Computed values

DFT (LDA) run on Sn₂TiSe₆ (R3̄, No. 148), 2D slab, layer number N = 1 (remark: doubtful: it includes the strain energy of another functional's geometry) finished: ΔE_f = -0.5 eV per atom
MACE-MPA-0 (machine-learned potential) run on NbTaLiNaO₆ (R3, No. 146) finished: ΔE_f = -2.7 eV per atom
DFT (LDA) run on Ni₂GeSi (Pmn2₁, No. 31) (remark: doubtful: it includes the strain energy of another functional's geometry) finished: ΔE_f = -0.5 eV per atom
PET-OMat-S (machine-learned potential) run on CdPdCa₂ (Amm2, No. 38) finished: ΔE_f = -0.5 eV per atom
PET-OMat-S (machine-learned potential) run on HgZn₃Na₄As₄ (I4̄2m, No. 121) finished: ΔE_f = -0.3 eV per atom
DFT-PBEsol run on GeSn₂N₄ (P2₁/m, No. 11) (remark: doubtful) finished: ΔE_f = 0.1 eV per atom
PW91 run on CuCo (P6̄m2, No. 187) (remark: doubtful: it includes the strain energy of another functional's geometry) finished: ΔE_f = 0.2 eV per atom
SevenNet-l3i5 (machine-learned potential) run on La8O4SeS7 (Pm) finished: ΔE_f = -2.7 eV per atom
DFT-PBEsol run on MoW₂S₄Se₂, 2D slab finished: ΔE_f = -0.8 eV per atom
PBE+D3(BJ) run on W₂Ta₂O₁₁ (R3̄m, No. 166) finished: ΔE_f = -2.5 eV per atom
MACE-MPA-0+D3(BJ) (machine-learned potential) run on PbSbS2Br (C2/m) finished: ΔE_f = -0.7 eV per atom
PET-OMat-S (machine-learned potential) run on WCd₂ZnN₄ (Pc, No. 7) finished: ΔE_f = -0.1 eV per atom
DFT-r2SCAN run on LaScO3 (C2/m) finished: ΔE_f = -3.7 eV per atom
MACE-MPA-0 (machine-learned potential) run on CuSn3O4 (Pmm2) (remark: doubtful: it includes the strain energy of another functional's geometry) finished: ΔE_f = -1.2 eV per atom
DFT-PBEsol run on Fe2CoNi (Pmmm) (remark: doubtful: it includes the strain energy of another functional's geometry) finished: ΔE_f = 0.0 eV per atom
DFT-PBE run on M-YTaO4 (C2/c) finished: ΔE_f = -3.3 eV per atom [experimental value: formation enthalpy -2067 kJ/mol (powder, 298 K, oxide melt solution calorimetry)]
PBE+D3(BJ) run on MoWS₃Se (Cm, No. 8), 2D slab, layer number N = 1 finished: ΔE_f = -0.8 eV per atom
DFT-PBE run on MoWSi₄ (C2/m, No. 12) finished: ΔE_f = -0.4 eV per atom
PET-MAD-S 1.6+D3(BJ) (machine-learned potential) run on Tl₂Cs₂Cl₃F₃ (R3m, No. 160) finished: ΔE_f = -2.1 eV per atom
r2SCAN+D4 run on Bi2Se2S (P2/m) (remark: doubtful: it includes the strain energy of another functional's geometry) finished: ΔE_f = -0.4 eV per atom
PET-MAD-S 1.6 (machine-learned potential) run on spinel cadmium aluminum selenide finished: ΔE_f = -0.9 eV per atom
PBE+D3 run on clinoenstatite-type magnesium metagermanate (remark: doubtful: it includes the strain energy of another functional's geometry) finished: ΔE_f = -2.2 eV per atom [experimental value: MgGeO3 (phase not stated): formation enthalpy -1208.3 kJ/mol (298 K)]
WC run on VNbBiTaLi₄O₁₂ (R3, No. 146) (remark: doubtful: it includes the strain energy of another functional's geometry) finished: ΔE_f = -2.2 eV per atom
DFT-PBEsol run on Hf₂Ti₃C₂N₃ (Cm, No. 8) finished: ΔE_f = -1.6 eV per atom